{"formula": "AlMo₂W", "sg": "P4₂/mmc", "xc": "GGA-PBEsol", "ΔE_f [eV atom⁻¹]": -0.19}
{"formula": "Cu₂Ni₃La", "sg": "P6/mmm", "case": "(0001) plane strained biaxially by +1.2%", "xc": "r²SCAN", "a-axis length [angstrom]": 5.110, "cell length c [angstrom]": 3.895, "density [g/cc]": 8.336, "average nearest-neighbor distance ⟨d_NN⟩ [angstrom]": 2.527, "shortest Cu nearest-neighbour distance [angstrom]": 2.443, "longest Cu–X distance (X = first-shell neighbor) [angstrom]": 2.443}
{"formula": "VTi₃C₂P₂", "sg": "P3m1", "xc": "r2SCAN+D3(BJ)+SOC", "ΔE_f [eV atom⁻¹]": -1.12}
{"formula": "RhPt3", "sg": "Pmmm", "xc": "SCAN+rVV10", "density of states within about 0.2 eV of the Fermi energy [states/eV per atom]": 1.645, "average v_F [10⁵ m/s]": 3.631, "relative energy E_rel (reference: Pm-3m structure) [meV/atom]": 4.19}
{"formula": "delta′-niobium(III) nitride", "sg": "P6₃/mmc", "case": "pressure: 10 GPa", "xc": "r²SCAN", "K_0 [GPa]": 376, "experimental value": "NbN (hexagonal epsilon-NbN, P63/mmc) at ambient pressure: bulk modulus 373.3 GPa (ceramic, 300 K, ultrasonic interferometry)"}
{"formula": "Al₂Pd", "sg": "Fm-3m", "xc": "HSE", "atomic volume [Å³/atom]": 17.1}
{"formula": "W₂HfN", "sg": "P4/nmm", "xc": "OFR2", "atomic volume [Å³/atom]": 13.7}
{"formula": "CdRh₅", "sg": "P4/mmm", "case": "+1.2% uniaxial deformation along [110]", "xc": "r2SCAN+rVV10", "density of states within about 0.2 eV of the Fermi energy [states/eV per atom]": 1.258, "strain energy per atom [meV/atom]": 1.700, "uniaxial stress (tension positive) [GPa]": 3.054}
{"formula": "Hg₃Zn₂STe₄", "sg": "Cm", "xc": "r²SCAN", "ΔE_f [eV atom⁻¹]": -0.35}
{"formula": "InNi₂PdSb", "sg": "P3m1", "xc": "GGA-PBEsol", "a-axis length [angstrom]": 4.184, "cell length c [angstrom]": 5.307, "density [g/cc]": 9.503, "average nearest-neighbor distance ⟨d_NN⟩ [angstrom]": 2.543}
{"formula": "Ga₃InAsSb₃", "sg": "Cm", "xc": "PET-MAD-S 1.6 (machine-learned potential)", "Voigt–Reuss–Hill shear modulus [GPa]": 24.93, "modulus of elasticity (Hill average) [GPa]": 63.09, "ν_VRH": 0.265, "longitudinal wave velocity of the polycrystalline aggregate [km/s]": 3.406, "S-wave velocity of the polycrystalline material [km/s]": 1.925, "θ_D^el [K]": 222.3}
{"formula": "CdZnPb2As4", "sg": "I-4", "case": "on the lattice of MgZnPb2As4", "xc": "PBEsol+D3(BJ)", "density of states within about 0.2 eV of the Fermi energy [states/eV per atom]": 0.076}
{"formula": "Pb₅Si₂C", "sg": "Cmm2", "xc": "HSEsol", "calculated energy band gap [eV]": 0.00}
{"formula": "CaLaN4", "sg": "C2", "case": "on the lattice of SrLaN4", "xc": "r²SCAN", "average nearest-neighbor distance ⟨d_NN⟩ [angstrom]": 1.627, "⟨d⟩ from the Ca site to its 10 NNs [angstrom]": 2.718}
{"formula": "cuprite red copper oxide", "case": "ε = +2.25% along [111], all other strain components zero", "xc": "HSE", "calculated E_g^dir [eV]": 1.976, "experimental value": "unstrained Cu2O (cuprite, Pn-3m): band gap 2.2 eV"}
{"formula": "AuV₈", "sg": "I4/mmm", "case": "(001) plane strained biaxially by -2%", "xc": "HSE12", "calculated energy band gap [eV]": 0.00}